Benchmark for MgNd2Cu2 (P4/mbm)

Lattice constant c. Calculations give 3.884 Å with PBEsol. In the lab it is 3.84 Å (diffraction).

Lattice constant a. Calculations give 7.563 Å with PBEsol. Measurements give 7.783 Å (X-ray diffraction).

Volume. Calculations give 22.21 Å³/atom with PBEsol, 23.27 Å³/atom with r²SCAN and 23.47 Å³/atom with MACE-MPA-0 (machine-learned potential). In the lab it is 23.26 Å³/atom (diffraction).